Simulation summary

Formula; Space group; System; Theory; Remark; Result; measured
S3 Se1 Sn1 Sr2; No. 40; -; HSE06; -; "theoretical largest eigenvalue gap in the neighborhood of the Fermi level 3.217 eV; theoretical electronic gap between occupied and empty levels 3.217 eV"; -
tetragonal CsAgCl₂; -; neutral interstitial copper, 32-atom cell; WC; -; "theoretical largest eigenvalue gap in the neighborhood of the Fermi level 1.887 eV; theoretical electronic gap between occupied and empty levels 0.000 eV"; CsAgCl2 (Cmcm): optical gap 4.38 eV (powder, indirect, microcrystals grown with NaCl additive (Na/Ag = 0.5), Tauc plot)
La1 Nb1 O6 Ti1; No. 5; sulfur-for-oxygen substitution (site 2 of 6), 1 in 24; HSE06; doubtful: the cells may differ in a second way, such as a distortion that only some of them made, so their differences needn't come from the stated change; "theoretical largest eigenvalue gap in the neighborhood of the Fermi level 3.665 eV; theoretical electronic gap between occupied and empty levels 3.665 eV"; -
orthorhombic perovskite YbCrO₃; -; -; HSE06; -; "theoretical largest eigenvalue gap in the neighborhood of the Fermi level 3.607 eV; theoretical electronic gap between occupied and empty levels 3.607 eV; largest local spin magnetic moment μ_spin 2.415 Bohr magnetons"; ordered moment 2.8 μB (orthorhombic perovskite, for Cr, neutron diffraction)
Au2 P1 Rb1 Se4; No. 23; -; r²SCAN+rVV10; -; "theoretical largest eigenvalue gap in the neighborhood of the Fermi level 1.136 eV; theoretical electronic gap between occupied and empty levels 1.136 eV"; -
Cs1 K2 O8 P2 Sc1; No. 164; neutral cesium-on-potassium antisite defect, 28-atom cell; HSE06; -; "theoretical largest eigenvalue gap in the neighborhood of the Fermi level 6.115 eV; theoretical electronic gap between occupied and empty levels 6.115 eV"; -
Pt4 Sb4 Zr3; No. 121; neutral zirconium vacancy (site 2 of 2), 33-atom cell; r²SCAN; -; "theoretical largest eigenvalue gap in the neighborhood of the Fermi level 0.767 eV; theoretical electronic gap between occupied and empty levels 0.000 eV"; -
N4 Si2 Sn1; No. 9; -; GW (G0W0 from r²SCAN); -; "theoretical largest eigenvalue gap in the neighborhood of the Fermi level 3.744 eV; theoretical electronic gap between occupied and empty levels 3.744 eV"; -
Sr3Al2Hf3O12; R3; -; MS-PBEl; -; "theoretical largest eigenvalue gap in the neighborhood of the Fermi level 4.620 eV; theoretical electronic gap between occupied and empty levels 4.620 eV"; -
O4 Sn1 Sr2; No. 64; silver-for-strontium substitution, 1 in 8; HISS; -; "theoretical largest eigenvalue gap in the neighborhood of the Fermi level 2.528 eV; theoretical electronic gap between occupied and empty levels 2.333 eV; total spin magnetic moment of the cell 1 Bohr magnetons; largest local spin magnetic moment μ_spin 0.449 Bohr magnetons"; undoped O4 Sn1 Sr2 (Cmce): optical gap 4.6 eV (roughly, at an unstated temperature, by optical absorption)
Mg2Cd4SSe5; Pm; Sb substituting for Se (site 1 of 5), 1 in 10; PBEsol; doubtful: the moment doesn't fit the electron count, so bands are partly filled on this k-mesh; "theoretical largest eigenvalue gap in the neighborhood of the Fermi level 0.427 eV; theoretical electronic gap between occupied and empty levels 0.000 eV"; -
Ag1 Al1 O2; No. 194; -; OFR2; -; "theoretical largest eigenvalue gap in the neighborhood of the Fermi level 1.568 eV; theoretical electronic gap between occupied and empty levels 1.568 eV"; Ag1 Al1 O2 (β, cristobalite type): band gap 2.83 eV
Ag1 Ga1 Hg2 S4; No. 121; -; HSE06; -; "theoretical largest eigenvalue gap in the neighborhood of the Fermi level 1.207 eV; theoretical electronic gap between occupied and empty levels 1.207 eV"; -
spinel ZnGa₂O₄; -; bismuth-for-zinc substitution, 1 in 4; vdW-DF3-opt1; -; "theoretical largest eigenvalue gap in the neighborhood of the Fermi level 1.509 eV; theoretical electronic gap between occupied and empty levels 0.000 eV"; -
Bi2 Br2 Mg1 Mn1 S4; No. 12; neutral bromine vacancy, 30-atom cell; HSE06; "not the ground state; doubtful: the moment doesn't fit the electron count, so bands are partly filled on this k-mesh"; "theoretical largest eigenvalue gap in the neighborhood of the Fermi level 1.923 eV; theoretical electronic gap between occupied and empty levels 0.000 eV; total spin magnetic moment of the cell 15 Bohr magnetons; largest local spin magnetic moment μ_spin 4.566 Bohr magnetons"; -
Hf2TiGeO8; P2/m; neutral O vacancy (next to 2 Hf and 1 Ti), 24-atom cell; HSE06; -; "theoretical largest eigenvalue gap in the neighborhood of the Fermi level 2.524 eV; theoretical electronic gap between occupied and empty levels 1.168 eV"; -
Mg1 Te2; No. 58; selenium-for-tellurium substitution, 1 in 32; HSE06; -; "theoretical largest eigenvalue gap in the neighborhood of the Fermi level 1.464 eV; theoretical electronic gap between occupied and empty levels 1.464 eV"; -
As1 Bi1 Li2 Mg2; No. 115; cadmium-for-magnesium substitution, 1 in 8; WC; -; "theoretical largest eigenvalue gap in the neighborhood of the Fermi level 0.362 eV; theoretical electronic gap between occupied and empty levels 0.362 eV"; -
Cd6 S4 Se1 Te1; No. 1; aluminum-for-cadmium substitution (next to 2 S, 1 Se and 1 Te), 1 in 12; HSE06; -; "theoretical largest eigenvalue gap in the neighborhood of the Fermi level 1.066 eV; theoretical electronic gap between occupied and empty levels 0.000 eV"; -
anatase TiO2; I41/amd; Pd substituting for Ti, 10% Pd; HISS; -; "theoretical largest eigenvalue gap in the neighborhood of the Fermi level 4.193 eV; theoretical electronic gap between occupied and empty levels 4.193 eV"; undoped TiO2 (anatase, I41/amd): band gap 3.2 eV
C2 Cd1 O4; No. 14; germanium-for-carbon substitution, 1 in 8; PBEsol; -; "theoretical largest eigenvalue gap in the neighborhood of the Fermi level 2.890 eV; theoretical electronic gap between occupied and empty levels 2.890 eV"; -
chalcopyrite CuAlSe2; I-42d; In substituting for Cu, 10% In; AM05; -; "theoretical largest eigenvalue gap in the neighborhood of the Fermi level 0.625 eV; theoretical electronic gap between occupied and empty levels 0.625 eV"; undoped CuAlSe2 (chalcopyrite, I-42d): band gap 2.7 eV (298 K)
Al7 As5 P2; No. 44; -; r²SCAN; -; "theoretical largest eigenvalue gap in the neighborhood of the Fermi level 1.683 eV; theoretical electronic gap between occupied and empty levels 1.683 eV"; -
Mg2 O7 V2; No. 12; neutral oxygen vacancy (4-fold site), 33-atom cell; DD-RSH-CAM; -; "theoretical largest eigenvalue gap in the neighborhood of the Fermi level 5.140 eV; theoretical electronic gap between occupied and empty levels 5.140 eV; total spin magnetic moment of the cell 2 Bohr magnetons; largest local spin magnetic moment μ_spin 0.815 Bohr magnetons"; -